{"compound": "PNO2F6", "space_group": "C2/m", "system": "at 2 GPa", "method": "HSE06+D3", "lattice constant b [Å]": 5.543, "unit-cell edge length c [Å]": 4.787, "calculated density [g/cm^3]": 2.825, "average nearest-neighbor distance [Å]": 1.463}
{"compound": "γ-TeO2", "method": "DFT-r2SCAN", "lattice constant b [Å]": 4.883, "unit-cell edge length c [Å]": 8.783, "calculated density [g/cm^3]": 5.574, "average nearest-neighbor distance [Å]": 1.875, "shortest bond length from Te to its first coordination sphere [Å]": 1.859, "maximum first-shell bond length around tellurium [Å]": 2.178, "observed": "b = 4.881 Å (single crystal, 296 K, single-crystal X-ray diffraction, on the paper's own axes); TeO2 (tetragonal, P41212): density = 5.99 g/cm³ (298 K, X-ray density)"}
{"compound": "triclinic CaAuF5", "space_group": "P-1, #2", "system": "+0.5% biaxial strain parallel to (001)", "method": "DFT-r2SCAN", "remark": "doubtful: two programs disagree under PBEsol", "lattice constant b [Å]": 5.109}
{"compound": "orthorhombic PtNO2F6", "space_group": "Cmmm, #65", "system": "pressurized to 1 GPa", "method": "r²SCAN+D3(BJ)", "lattice constant b [Å]": 6.839, "unit-cell edge length c [Å]": 5.505, "calculated density [g/cm^3]": 4.828, "average nearest-neighbor distance [Å]": 1.659, "shortest bond length from F to its first coordination sphere [Å]": 1.883, "maximum first-shell bond length around fluorine [Å]": 1.900}
{"compound": "orthorhombic NbAuZn", "space_group": "Cmcm, #63", "method": "DFT-PBEsol", "remark": "doubtful", "lattice constant b [Å]": 8.741}
{"compound": "monoclinic HgWO4", "space_group": "C2/c, #15", "method": "DFT-r2SCAN", "lattice constant b [Å]": 6.073, "unit-cell edge length c [Å]": 5.145, "calculated density [g/cm^3]": 9.073, "average nearest-neighbor distance [Å]": 1.861, "interaxial angle β in the conventional cell [degrees]": 112.6, "average nearest-neighbor distance around W (CN = 4) [Å]": 1.842, "observed": "a = 11.361, b = 6.013, c = 5.148 Å (neutron powder diffraction, on the paper's own axes), density = 9.212 g/cm³ (monoclinic)"}
{"compound": "orthorhombic SiSe2", "system": "pressurized to 0.5 GPa", "method": "r²SCAN+D3(BJ)", "remark": "doubtful: two programs disagree under rev-vdW-DF2", "lattice constant b [Å]": 9.494, "observed": "SiSe2 (Ibam): b = 9.669 Å (structure determination, on the paper's own axes)"}
{"compound": "monoclinic PtSeSO8", "space_group": "Cm, #8", "method": "r²SCAN+D3(BJ)", "remark": "doubtful", "lattice constant b [Å]": 6.705}
{"compound": "beta-HfMo2O8", "space_group": "C2/c, #15", "method": "DFT-r2SCAN", "remark": "doubtful: two programs disagree under PBEsol", "lattice constant b [Å]": 7.883, "observed": "a = 11.414, b = 7.91, c = 7.439 Å (powder X-ray diffraction, on the paper's own axes)"}
{"compound": "AgSb2F12", "space_group": "P-1", "method": "r²SCAN+D3(BJ)", "lattice constant b [Å]": 5.430, "unit-cell edge length c [Å]": 8.605, "calculated density [g/cm^3]": 4.562, "average nearest-neighbor distance [Å]": 1.912, "average nearest-neighbor distance around Sb (CN = 6) [Å]": 1.905, "observed": "a = 5.224, b = 5.467, c = 8.779 Å (single crystal, single-crystal X-ray diffraction, on the paper's own axes)"}
{"compound": "orthorhombic PdO2F", "space_group": "C2221, #20", "method": "DFT-r2SCAN", "lattice constant b [Å]": 6.443, "unit-cell edge length c [Å]": 5.064, "calculated density [g/cm^3]": 5.685, "average nearest-neighbor distance [Å]": 1.672}
{"compound": "orthorhombic PSF3", "space_group": "Pmn21, #31", "system": "pressurized to 1 GPa", "method": "HSE06+D3", "lattice constant b [Å]": 5.808, "unit-cell edge length c [Å]": 4.688, "calculated density [g/cm^3]": 2.245, "average nearest-neighbor distance [Å]": 1.601, "shortest bond length from P to its first coordination sphere [Å]": 1.536, "maximum first-shell bond length around phosphorus [Å]": 1.537}